Computed values

AlB5N3As3 [C2] (on the lattice of AlB5N3P3) was studied in PBE+D3(BJ), where its calculated smallest direct gap equals 1.406 eV.

β-silicon nitride (-0.75% biaxial strain in the (0001) plane) was studied in mBJ, where its calculated smallest direct gap equals 5.764 eV. When unstrained Si3N4 (cubic spinel, Fd-3m) is measured, the band gap is 4.8 eV (powder, soft X-ray absorption and emission spectroscopy).

Within PBEsol, nickel(II) oxide [R-3m, no. 166] (-1% uniaxial strain along [11-20]) (remark: doubtful) is found to have a hole mass (harmonic mean over directions) of 0.889 m_e. As measured, unstrained NiO (rocksalt, Fm-3m) has a hole mass of 6 m_e.

Co2IrPd2Si5 [P4mm] (at 9 GPa) was studied in r2SCAN, where its calculated band gap equals 0.00 eV.

Within PBE, rhombohedral BFO [R3c, no. 161] (at 3 GPa) is found to have a lattice constant a of 5.594 Å, a lattice constant c of 13.80 Å, a density of 8.337 g/cm³, a mean distance to the nearest neighbour of 2.031 Å, a shortest distance from Fe to its first shell of neighbours of 1.960 Å and a longest distance from Fe to its first shell of neighbours of 2.130 Å. Experimentally, BiFeO3 (R3c) at ambient pressure has a density of 8.37 g/cm³. Experimentally, BiFeO3 (rhombohedrally distorted perovskite, R3c) at ambient pressure has a = 5.579, c = 13.869 Å (hexagonal setting, X-ray diffraction).

Within PBEsol, Nb2ZrCN2 [I4/mmm, no. 139] (+3% biaxial strain in the (110) plane, other dimensions held) is found to have a density of states within about 0.2 eV of the Fermi level of 0.424 states/eV per atom, an energy relative to the unstrained cell of 41.79 meV/atom and a mean in-plane stress, positive in tension of 18.48 GPa.

Cr2BiBr2I [Pmm2] was studied in r²SCAN+rVV10 (remark: doubtful: the k-mesh, or the interpolation on it, may be too coarse), where its net moment equals 1.10 μB/atom.

GeSiO4 [Cmmm] (-1.2% uniaxial strain along [100]) was studied in r2SCAN, where its static permittivity equals 11.6.

Within PET-MAD-S 1.6 (machine-learned potential), Ge7SeTe6 [R3, no. 146] (-3.6% biaxial strain in the (0001) plane, other dimensions held) is found to have an energy relative to the unstrained cell of 23.33 meV/atom and a mean in-plane stress, positive in tension of -4.108 GPa.

InHgAsS3 [Cc] (-0.75% biaxial strain in the (001) plane) was studied in HSE06@PBE, where its calculated smallest direct gap equals 1.513 eV.

Within PBE, Co6TiGe6 [P6/mmm, no. 191] (remark: doubtful: it includes the strain energy of another functional's geometry) is found to have an energy of formation of -0.27 eV/atom.

NaKH2O2 [Pm, no. 6] was studied in PBE (remark: doubtful: it includes the strain energy of another functional's geometry), where its energy of formation equals -1.27 eV/atom.

Within PBE, YScGa4N6 [Cm] (+2.4% biaxial strain in the (001) plane) is found to have a lattice constant a of 6.001 Å, a lattice constant b of 10.42 Å, a lattice constant c of 5.152 Å, a density of 5.121 g/cm³, a mean distance to the nearest neighbour of 2.022 Å and a shortest distance from Y to its first shell of neighbours of 2.271 Å.

Sr2ZrRuO6 [I4/m] was studied in MACE-MPA-0 (machine-learned potential), where its lowest optical phonon at the zone centre (negative if imaginary) equals -44.34 cm⁻¹.

Al10MoW [P312, no. 149] (-0.5% uniaxial strain along [11-20]) was studied in PBE, where its lattice constant a equals 4.913 Å, its lattice constant c equals 8.893 Å, its density equals 4.924 g/cm³, its mean distance to the nearest neighbour equals 2.754 Å, its shortest distance from Mo to its first shell of neighbours equals 2.749 Å and its longest distance from Mo to its first shell of neighbours equals 2.843 Å.

Within rigid-ion Morse (force field), Ti2CaBaO6 [Pmm2, no. 25] (remark: doubtful: it relaxed to a cell whose proportions differ from the given one's by over 8%) is found to have a volume of 12.1 Å³/atom.

MoLa2SbSe2 [P-4m2, no. 115] was studied in LDA, where its density of states within about 0.2 eV of the Fermi level equals 0.764 states/eV per atom.

Within r2SCAN, SrSbP [P4/nmm, no. 129] (+1.6% biaxial strain in the (001) plane) is found to have a volume of 29.9 Å³/atom.

Within AM05, ZnMgO2 [P3m1, no. 156] is found to have a calculated band gap of 1.77 eV. In experiments on Mg0.5Zn0.5O (alloy), the band gap is 4.5 eV (film, metastable solid solution).

Within PBE, Ca4Fe3B2C3 [C2/m] is found to have a largest spin moment on one atom of 2.180 μB.

Within WC, NiCoB [Fmmm, no. 69] is found to have a density of states within about 0.2 eV of the Fermi level of 0.872 states/eV per atom and a largest spin moment on one atom of 0.000 μB.

CuCo [P63/mmc, no. 194] was studied in r2SCAN, where its density of states within about 0.2 eV of the Fermi level equals 0.518 states/eV per atom, its mean Fermi velocity equals 5.307 10⁵ m/s, its spin polarisation near the Fermi level equals -46.23 % and its largest spin moment on one atom equals 1.908 μB.

Within PBEsol, Ge2Bi2Te5 [Cm, no. 8] is found to have a lattice constant a of 13.55 Å, a lattice constant b of 6.097 Å, a lattice constant c of 9.565 Å, a density of 7.077 g/cm³, a mean distance to the nearest neighbour of 2.873 Å and a β of the conventional cell of 134.5 °. Measurements on Ge2Bi2Te5 (trigonal, P-3m1) find a density of 7.244 g/cm³ (from X-ray cell).

Within PBE+SOC, Ga2In4N3As3 [Cm, no. 8] is found to have a density of states within about 0.4 eV of the Fermi level of 0.131 states/eV per atom.